{"compound": "HfI2Cl", "space_group": "Ama2", "method": "r2SCAN+D3(BJ)", "V/N [Å^3/atom]": 35.0}
{"compound": "Y2SnGe", "space_group": "Amm2", "system": "1 + 1 superlattice", "method": "r2SCAN meta-GGA", "E_form [eV/atom]": -0.91}
{"compound": "TaMnFe", "space_group": "Imma", "method": "DFT (PBEsol)", "E_form [eV/atom]": -0.26}
{"compound": "LaYIr2Zn", "space_group": "Pmmm", "system": "m/n superlattice, m = 1, n = 1", "method": "SevenNet-0 (machine-learned potential)", "V/N [Å^3/atom]": 21.5}
{"compound": "SrCaTi2O6", "space_group": "P4/mmm", "system": "m/n superlattice, m = 1, n = 1", "method": "r2SCAN meta-GGA", "photon energy at which the absorption coefficient reaches 10 μm⁻¹ [eV]": 3.127, "reflectivity at 589 nm [%]": 18.69, "index of refraction at 589 nm": 2.523, "extinction coefficient at 589 nm": 0.000, "index of refraction at 193 nm": 1.688}
{"compound": "KRbGd2Se2S2", "space_group": "P2/m", "system": "m/n superlattice, m = 1, n = 1", "method": "MGGAC", "total magnetic moment per atom [Bohr magnetons per atom]": 1.75}
{"compound": "HfScNb2", "space_group": "Cmm2", "method": "DFT (PBEsol)", "V/N [Å^3/atom]": 19.7}
{"compound": "NiPtAl4", "space_group": "Pmmn", "system": "m/n superlattice, m = 2, n = 2", "method": "DFT (PBEsol)", "compression modulus [GPa]": 129}
{"compound": "SrCaAu2Bi2", "space_group": "P3m1", "system": "m/n superlattice, m = 1, n = 1", "method": "HSE06 hybrid DFT", "calculated bandgap [eV]": 0.00}
{"compound": "L12 FePt3", "method": "MVS", "remark": "not the ground state", "electronic density of states near the Fermi level (within about 0.4 eV) [states/eV per atom]": 0.712, "spin polarization near the Fermi level [%]": -56.34, "max. atomic spin moment ms [Bohr magnetons]": 3.486, "experimental value": "ordered moment 3.3 μB (Cu3Au type, for Fe, 0 K, saturation moment)"}
{"compound": "Zn2SiGeP2Sb2", "space_group": "P1", "system": "m/n superlattice, m = 1, n = 1", "method": "HSE06 hybrid DFT", "calculated bandgap [eV]": 1.25}
{"compound": "LiNbO3-type ZnGeO3", "space_group": "R3c", "method": "RPA@r2SCAN", "E_form [eV/atom]": -1.77}
{"compound": "A15 V3Ga", "method": "DFT (PBEsol)", "E_form [eV/atom]": -0.19}
{"compound": "Ti3Ni", "space_group": "Pm-3n", "method": "EAM (force field)", "V/N [Å^3/atom]": 16.2}
{"compound": "Ti2CoSb", "space_group": "P21/m", "method": "HSE06 hybrid DFT", "E_form [eV/atom]": -0.32}
{"compound": "Rb2ZrI6", "space_group": "Fm-3m", "method": "AK13", "remark": "doubtful", "CBM effective mass [mₑ]": 2.23}
{"compound": "AgCu", "space_group": "R-3m", "method": "WC", "V/N [Å^3/atom]": 14.3}
{"compound": "VPt", "space_group": "P4/mmm", "method": "PBEsol+SOC", "electronic density of states near the Fermi level (within about 0.4 eV) [states/eV per atom]": 0.831}
{"compound": "Co2Ag", "space_group": "I4/mmm", "method": "DFT (PBEsol)", "E_form [eV/atom]": 0.27}
{"compound": "Fe2CoNi2Ir7", "space_group": "Cmmm", "system": "m/n superlattice, m = 1, n = 1", "method": "DFT (PBEsol)", "electronic density of states near the Fermi level (within about 0.4 eV) [states/eV per atom]": 1.163, "spin polarization near the Fermi level [%]": 3.24, "max. atomic spin moment ms [Bohr magnetons]": 2.379}
{"compound": "GeSe2", "space_group": "P42/nmc", "method": "rev-vdW-DF2", "calculated bandgap [eV]": 0.00, "experimental value": "GeSe2 (P21/c): band gap 2.74 eV (at an unstated temperature)"}
{"compound": "TiNbCu4Al2", "space_group": "P4/mmm", "system": "m/n superlattice, m = 1, n = 1", "method": "SCAN", "electronic density of states near the Fermi level (within about 0.4 eV) [states/eV per atom]": 0.465, "spin polarization near the Fermi level [%]": 9.06, "max. atomic spin moment ms [Bohr magnetons]": 0.671}
{"compound": "TiGeO4", "space_group": "P-421m", "system": "m/n superlattice, m = 2, n = 2", "method": "DFT (PBEsol)", "50th-percentile optical transition energy [eV]": 6.387}
{"compound": "A15 V3Pd", "method": "PET-OMAD-S (machine-learned potential)", "V/N [Å^3/atom]": 13.4, "experimental value": "volume 14.07 Å³/atom (diffraction)"}